PBEsol gives RhRu in No. 123 a K0 of 323 GPa.
PBEsol gives ordered Ta0.5Nb2.5Mo2Rh in No. 139 a K0 of 235 GPa.
SCAN gives KScS2 in P-3m1 a volume per atom of 23.1 A^3/atom. Experimentally, KScS2 (R-3m) has a volume of 22.76 Å³/atom (292 K, diffraction).
r2SCAN+D3(BJ) gives AgAl2AuO4 in No. 187 ([0001] axis strained uniaxially by +2%) a volume per atom of 11.1 A^3/atom.
LDA predicts that LaNi2P2 in I4/mmm has a near-Fermi-level density of states (DOS, window half-width ≈ 0.2 eV) of 0.416 states/eV per atom.
HSE06 gives CdPt2Sr2 in No. 71 a near-Fermi-level density of states (DOS, window half-width ≈ 0.2 eV) of 0.377 states/eV per atom.
MACE-MPA-0 (machine-learned potential) predicts that Ta3Mo4 in R3m (remark: without LO-TO splitting) has a highest phonon wavenumber at q = 0 (without LO–TO splitting) of 225 cm⁻¹.
PET-OMAD-S (machine-learned potential) predicts that GaPt2SbZr2 in No. 122 ([110] axis strained uniaxially by +2.4%) has a volume per atom of 20.5 A^3/atom.
PBEsol gives ordered Fr3OI0.5Br0.5 in No. 187 a computed smallest valence-to-conduction band gap at the same k-point of 1.427 eV.
PET-MAD-S 1.6+D3(BJ) (machine-learned potential) predicts that Br2CaI4Th in No. 5 has a volume per atom of 41.9 A^3/atom.
MACE-MPA-0 (machine-learned potential) predicts that GeH2Rb in No. 5 (remark: without LO-TO splitting) has a highest phonon wavenumber at q = 0 (without LO–TO splitting) of 1683 cm⁻¹.
PET-OMAD-S (machine-learned potential) predicts that MgO8P2Sn in No. 12 has a volume per atom of 11.5 A^3/atom.